Computed values

compound  symmetry  system  theory  theoretical minimum direct band gap [eV]  measured
monoclinic ordered Zr₀.₅Ti₀.₅I₄  P2  -  PBE+D3(BJ)  1.118  -
rhombohedral ordered Na₀.₅Li₀.₅Cl₀.₅Br₀.₅  R3m  pressurized to 0.5 GPa  optB88-vdW  4.553  -
MgHfO3  Cm  -  DFT (LDA)  3.531  -
hexagonal Mo1 S1 Se1  P6̄m2  uniaxial strain ∥ [112̄0]: -1.5%  r²SCAN+rVV10  1.067  -
monoclinic Ge1 O6 Si2  C2  uniaxial strain ∥ [100]: +2.4%  hybrid DFT (HSE06)  6.632  -
trigonal ordered In₀.₅Al₀.₅P  P3m1  -  GW (G0W0@PBE)  2.360  In0.5Al0.5P (zincblende random alloy, F-43m): smallest direct gap = 2.6 eV (film, low-temperature optical absorption)
tetragonal Al2 Mg1 O6 Zr1  P4/mmm  -  HSE06@PBE  4.705  -
tetragonal F2 H1 K1  I4/mcm  -  GW (G0W0@PBE)  11.59  -
In4Ga4P5As3  P1  -  HSE06@PBE  0.974  -
Ba2ScTaO6  P4/mmm  -  HSE03  2.264  Ba2ScTaO6 (Fm-3m): band gap = 4.66 eV (powder, diffuse reflectance)
monoclinic WO3  P21/c  -  HSE06@PBE  2.956  smallest direct gap = 3.5 eV (direct optical gap, photoelectrochemical)
orthorhombic ordered Sc₀.₅Ga₀.₅N  Pmmn  keeping the ScInN₂ lattice  HSE03  2.010  -